Computed values

1. CuPt-ordered In2PAs [R3m], +1.5% biaxial strain in the (10-10) plane: HSE06 calculated smallest direct gap 0.583 eV
2. CsCl-type ruthenium monoaluminide: PBEsol density of states within about 0.2 eV of the Fermi level 0.782 states/eV per atom, shear modulus (Hill average) 114.5 GPa, Young's modulus (Hill average) 292.3 GPa, elastic constant C11 336.0 GPa, elastic constant C12 158.8 GPa, elastic constant C44 135.9 GPa; vs experimental value: shear modulus = 106 GPa (polycrystal, experimental column of Table 8), Young's modulus = 271 GPa (polycrystal, experimental column of Table 8)
3. Hg2ZnS2Se [P3m1]: r2SCAN+rVV10 (remark: without LO-TO splitting) highest zone-center phonon 297 cm⁻¹
4. MoNbTa₂C₄ [C2/m, No. 12], biaxially strained by +0.75% in the (100) plane: PBEsol density of states within about 0.2 eV of the Fermi level 0.316 states/eV per atom, energy relative to the unstrained cell 1.955 meV/atom, mean in-plane stress, positive in tension 4.448 GPa
5. Ni₃Pt₃GeSi₅ [Pm, No. 6], +3.6% shear deformation between [010] and [001]: SevenNet-0 (machine-learned potential) energy relative to the unstrained cell -1.042 meV/atom, shear stress -0.345 GPa
6. LaAgCs₂Cl₆ [Fm3̄m, No. 225]: PET-MAD-S 1.6 (machine-learned potential) bulk modulus 24 GPa
7. K2In2IClBr2 [P4mm], on the lattice of Tl2In2IClBr2: r2SCAN calculated smallest direct gap 2.811 eV
8. SnZnPt₂ [F4̄3m, No. 216], at 8 gigapascals: PBEsol lowest optical phonon at the zone centre (negative if imaginary) 109.8 cm⁻¹
9. Pt2GeSi [P21/m]: r2SCAN+rVV10 formation energy -0.58 eV per atom
10. CuAu-ordered In₀.₅Ga₀.₅P [P4̄m2, No. 115]: LDA volume 22.2 Å³ per atom
11. Sn₃Au [Pm3̄m, No. 221]: r2SCAN (remark: doubtful) density of states within about 0.2 eV of the Fermi level 0.282 states/eV per atom, mean Fermi velocity 11.62 10⁵ m/s
12. Hf4CoIr3Sb4 [P-43m]: MACE-MPA-0 (machine-learned potential) bulk modulus 162 GPa